At the PBE0 level, rhombohedral SrSc2ZrO6 (space group R32, #155) shows a calculated band gap of 5.39 eV.
At the PBEsol level, rhombohedral NaBiTi2O6 (sodium bismuth titanate) (space group R3, #146) (uniaxially strained by +1.6% along [0001]) shows a calculated band gap of 2.75 eV. When unstrained NaBiTi2O6 (alloy, R3c) is measured, the band gap is 3.26 eV (diffuse reflectance).
At the PBEsol+D3(BJ) level, delafossite copper indium oxide (+1.6% equibiaxial strain in (11-20)) shows a calculated band gap of 0.31 eV.
At the revPBE level, Ga2CS (space group P3m1) shows a calculated band gap of 1.06 eV.
According to PBE0@PBE, orthorhombic lithium magnesium nitride (-1.5% equibiaxial strain in (100)) has a calculated band gap of 4.09 eV. In the lab, unstrained LiMgN (alloy, Fm-3m) shows a band gap of 3.3 eV.
At the PBE level, monoclinic PdNiSi2 (space group P21, #4) (+1% biaxial (010) strain at constant perpendicular cell length) shows a calculated band gap of 0.00 eV.
At the GW (G₀W₀@PBE) level, tetragonal ordered Zr0.5Hf0.5O2 (space group P-4m2, #115) shows a calculated band gap of 5.83 eV.
At the rev-vdW-DF2 level, hexagonal ordered WS1.5Se0.5 (space group P-6m2, #187) (15% unlike-species pairs, P-6m2 ordering) shows a calculated band gap of 0.97 eV.